Within r2SCAN meta-GGA, tetragonal CaCo2SiSb in I4mm (biaxial ε∥ = +1.2%, (001) plane) is found to have an atomic volume of 17.2 Å3/atom.

Within rVV10, monoclinic GeBiTe2Se in C2 is found to have a bulk elastic modulus of 26 GPa.

Within r2SCAN meta-GGA, orthorhombic Mo2Pd5Ir in Amm2 is found to have an a of 4.535 angstrom, a b lattice parameter of 5.423 angstrom, a unit-cell edge length c of 9.613 angstrom, a density of 12.87 g/cc, an avg. NN distance rNN of 2.684 angstrom and a shortest Mo nearest-neighbour distance of 2.678 angstrom.

Within OFR2, orthorhombic ScMgAl in Imma is found to have a DOS within ~0.2 eV of EF of 0.905 states/eV per atom.

Within r2SCAN+SOC, rhombohedral Ti3VC3N in R3m is found to have a calculated band gap of 0.00 eV.

Bi3InS6 in R3m (+3% biaxial strain in the (0001) plane) was studied in r2SCAN+D3(BJ), where its a equals 4.076 angstrom, its unit-cell edge length c equals 53.86 angstrom, its density equals 6.005 g/cc, its avg. NN distance rNN equals 2.744 angstrom, its shortest Bi nearest-neighbour distance equals 2.728 angstrom and its maximum first-shell bond length around bismuth equals 2.990 angstrom.

Within HSE06 hybrid DFT, 3R-AgInO2 (uniaxial strain ∥ [11-20]: -3%) is found to have a wavenumber of the lowest-lying optical phonon at the Brillouin zone centre (negative if imaginary) of 79.94 cm-1.

Within optB88-vdW, fluorite-type BaBr2 (remark: doubtful: it includes the strain energy of another functional's geometry) is found to have a formation energy per atom of -2.61 eV per atom. In experiments on BaBr2 (Pnma), the formation enthalpy is -180.4 kcal/mol (298 K).

cubic HfCuRhIn in F-43m was studied in r2SCAN meta-GGA (remark: without LO-TO splitting), where its highest optical phonon frequency at Γ equals 170 cm-1.

Within DFT (PBEsol), tetragonal Ti3MoRu2 in P4/mmm is found to have a wavenumber of the lowest-lying optical phonon at the Brillouin zone centre (negative if imaginary) of 107.0 cm-1, a ρab (phonon-limited, 300 K) of 11.37 uOhm cm, a ρc (phonon-limited, 300 K) of 15.89 uOhm cm, a dimensionless electron–phonon coupling λel-ph of 0.370 and an electron MFP at room temperature of 8.814 nm.

Within HSE06 hybrid DFT, hexagonal Ni3Pb in P63/mmc is found to have a formation energy per atom of 0.13 eV per atom.

tetragonal Na2O in P42/mnm was studied in DFT (PBEsol), where its formation energy per atom equals -1.19 eV per atom. When Na2O (α, cubic) is measured, the formation enthalpy is -418 kJ/mol (298 K).

rhombohedral In2Al5As6Sb in R3m (biaxial ε∥ = -0.75%, (0001) plane) was studied in DFT (PBEsol), where its wavenumber of the lowest-lying optical phonon at the Brillouin zone centre (negative if imaginary) equals 24.91 cm-1.

Within rVV10, Nb3MoS8 in R3m (+3% biaxial strain in the (0001) plane) is found to have a wavenumber of the lowest-lying optical phonon at the Brillouin zone centre (negative if imaginary) of 91.04 cm-1.

Within LDA (VWN), rock-salt NbC in Fm-3m is found to have a DOS within ~0.2 eV of EF of 0.370 states/eV per atom and a mean Fermi speed of 8.001 10⁵ m/s.

Within HSE06 hybrid DFT, tetragonal Sr2IrNiO6 in I4/m is found to have a magnetic moment of 0.50 μ_B/atom.

Within MS-PBEl, delafossite CuAlO2 in R-3m (+2% uniaxial strain along [0001]) is found to have an atomic volume of 10.2 Å3/atom. Experiment gives unstrained CuAlO2 (R-3m) a volume of 10.04 Å³/atom (diffraction).

Within PBEsol+DMFT, rhombohedral NbTe2 in R3m is found to have a highest long-lived on-site d-electron moment in the paramagnetic (PM) phase of 0.303 μB, a maximum instantaneous local moment of a d shell of 1.760 μB and a mass enhancement m*/m of 1.200.

tetragonal MgCdSi2As4 in I-4 was studied in rev-vdW-DF2 (remark: doubtful: it includes the strain energy of another functional's geometry), where its formation energy per atom equals -0.19 eV per atom.

CoBi in P63/mmc (on the lattice of CoSb) was studied in DFT (PBEsol), where its calculated band gap equals 0.00 eV. In experiments on unstrained CoBi (phase not stated), the band gap is 0 eV (a metal, no gap).

tetragonal Sr2AlNbO6 in P4/mmm was studied in r2SCAN meta-GGA, where its formation energy per atom equals -3.29 eV per atom.

Within SevenNet-0 (machine-learned potential), tetragonal Hf5Co3 in P4/mmm is found to have a bulk elastic modulus of 135 GPa.

Within DFT (PBEsol), Hf2ZrVN2 in Pm is found to have a DOS within ~0.2 eV of EF of 0.478 states/eV per atom, a Voigt–Reuss–Hill shear modulus of 106.2 GPa, a polycrystalline Young's modulus (Hill) of 271.5 GPa, a direction-averaged Drude plasma frequency of 3.049 eV, a direction-averaged ρλ of 18.71 10⁻¹⁶ Ω m² and a Hill-averaged Poisson ratio of 0.279.

triclinic Al3GaO4 in P1 (uniaxial strain ∥ [001]: -2.4%) was studied in DFT (PBEsol) (remark: without LO-TO splitting), where its highest optical phonon frequency at Γ equals 749 cm-1.